Crystal  Theory  V/N [Å³/atom]  experimental value
LTO lanthanum cuprate  DFT (PBEsol)  13.4  volume = 13.58 Å³/atom (diffraction)